Calculated properties

Task: estimate the r2SCAN meta-GGA result for LiMnO2 [P-1] (-3% biaxial strain in the (001) plane).
Answer: largest local spin magnetic moment μ$_{spin}$ 3.558 Bohr magnetons
As measured, unstrained LiMnO2 (Pmmn) has an ordered moment of 3.69 μB (for Mn, 11 K, neutron powder diffraction).

Q: What does DFT (PBEsol) give for CaHfB$_{4}$C$_{4}$ [P4/m]?
A: The ρ$_{calc}$ is 5.535 g/cm3, the mean nearest-neighbour distance is 1.724 angstrom, the a-axis lattice constant is 5.300 angstrom, the lattice parameter c is 3.309 angstrom and the Hf-site bond length averaged over the 16 nearest neighbours is 2.595 angstrom.